DFT results

MnGa2PO8 in Cmmm, orthorhombic by DFT-r2SCAN => density 5.349 g/cm^3, nearest-neighbor distance averaged over all atoms 1.766 Å, a 6.094 Å, lattice parameter b 6.371 Å, c-axis lattice parameter 5.650 Å, ⟨d⟩ from the P site to its 6 NNs 1.709 Å
Al6C3N2 in R-3m, -0.5% uniaxial strain along [1-100] by DFT-r2SCAN => strain-induced change in total energy 0.161 meV/atom, uniaxial stress σ (positive in tension) -1.150 GPa
Sr2ScO3F in P4/nmm, tetragonal by DFT-r2SCAN => computed energy gap 4.25 eV [experimental value: Sr2ScO3F (K2MgF4-type layered perovskite, I4/mmm): band gap = 5.38 eV (powder, diffuse reflectance spectroscopy)]
Zr4RuAu in P4/mmm, tetragonal by DFT-r2SCAN => density 9.126 g/cm^3, nearest-neighbor distance averaged over all atoms 2.910 Å, a 3.274 Å, c-axis lattice parameter 11.25 Å, ⟨d⟩ from the Au site to its 8 NNs 2.990 Å
HfGeO4 in Cmmm, orthorhombic, (100) biaxial strain, ε = -3.6% by DFT-r2SCAN (remark: doubtful: two programs disagree under PBEsol) => index of refraction n for 193 nm light 2.532
Cu3PO4 in P-43m, cubic by MS0 => optical reflectance for 589 nm light 13.58 %, index of refraction n for 589 nm light 2.092, absorption index k at 589 nm 0.351, index of refraction n for 193 nm light 1.824, absorption index k at 193 nm 0.751
C4H10N4Se2 in P-1, triclinic, at 4 GPa by RS-DDH => computed lowest direct band-gap energy E_dir 4.738 eV
Y5Si3 in P63/mcm, hexagonal by DFT-r2SCAN => E_f -0.81 eV atom⁻¹
La3AgN3 in P4/mmm, tetragonal by DFT-HSE06 => mean atomic volume 18.5 Å^3/atom
UFe2Si2 in I4/mmm, tetragonal, (001) biaxial strain, ε = +0.75% by TM => density of states N(E) averaged over approximately EF ± 0.2 eV 0.762 states/eV per atom, spin polarisation in the vicinity of the Fermi level 33.65 %, largest on-site spin moment 1.619 μ_B
MnPd4Pt in C2/m, +3% biaxial strain in the (001) plane by rVV10 => density of states N(E) averaged over approximately EF ± 0.4 eV 1.106 states/eV per atom, largest on-site spin moment 3.805 μ_B
C12H14N2O2Te4 in P21/c, monoclinic by r2SCAN+D3(BJ) => effective mass of electrons 2.45 m_0